First-principles data

According to r2SCAN meta-GGA, Fe2Pt (C2/m) has a magnetic moment of 2.06 Bohr magnetons per atom. At the r2SCAN+SOC level, NbMoPt₆ (P4/mmm) shows a magnetic moment of 0.37 Bohr magnetons per atom. According to r2SCAN-L, BaCaMnO₄ (I4mm) (+1.5% uniaxial strain along [001]) has a magnetic moment of 0.00 Bohr magnetons per atom. At the DFT (PBEsol) level, Cr2P (Fm-3m) shows a magnetic moment of 1.13 Bohr magnetons per atom. At the PBEsol+SOC level, Fe₂Cu₄InGa (P4/mmm) shows a magnetic moment of 0.63 Bohr magnetons per atom. At the Hartree-Fock level, EuCuSH (P4/nmm) shows a magnetic moment of 1.75 Bohr magnetons per atom. According to r2SCAN+rVV10, CrNiF₆ (R3̄) has a magnetic moment of 0.00 Bohr magnetons per atom. At the SOGGA level, Mn₃Ni₅ (Cmmm) (-1% uniaxial strain along [010]) shows a magnetic moment of 1.63 Bohr magnetons per atom. According to SOGGA, CoNiAg₂ (P6̄m2) has a magnetic moment of 0.50 Bohr magnetons per atom. According to r2SCANh, Ag₂MnSiSe₄ (I4̄) (on the lattice of Na2MnSiSe4) has a magnetic moment of 0.00 Bohr magnetons per atom. According to DFT-LDA, Cs₂KVCl₆ (Fm3̄m) has a magnetic moment of 0.20 Bohr magnetons per atom. According to rVV10, Ir₂RhCo₄Ni (P4/mmm) has a magnetic moment of 0.90 Bohr magnetons per atom. At the WC level, Hf₅Mn₄Cu (P4/mmm) (+2.4% uniaxial strain along [110]) shows a magnetic moment of 0.17 Bohr magnetons per atom. At the LDA+U level, ilmenite NiTiO₃ shows a magnetic moment of 0.00 Bohr magnetons per atom. When NiTiO3 (R-3) is measured, the saturation moment per atom is 0.446 μB (in a saturating field, 1.5 K, pulsed-field magnetisation). According to DFT (PBEsol), Hf2Fe7 (C2/m) (+1.12% shear strain between [100] and [010]) has a magnetic moment of 1.45 Bohr magnetons per atom. According to WC, VMn₂Si (P4/mmm) (+3% biaxial strain in the (001) plane) has a magnetic moment of 0.22 Bohr magnetons per atom.